{"formula": "C4S6", "sg": "P21/c", "expt.": "volume 19.03 Å³/atom (293 K, diffraction)", "xc": "r2SCAN+D3(BJ)", "mean atomic volume [Å³ per atom]": 19.0}
{"formula": "TlCuF3", "sg": "Pm-3m", "xc": "TM", "mean atomic volume [Å³ per atom]": 13.6}
{"formula": "C16H8F6O6S2", "sg": "P-1", "expt.": "volume 11.34 Å³/atom (100 K, diffraction)", "xc": "HSE06+D3", "mean atomic volume [Å³ per atom]": 11.3}
{"formula": "HfZr4In", "sg": "Cmmm", "xc": "vdW-DF3-opt2", "mean atomic volume [Å³ per atom]": 22.1}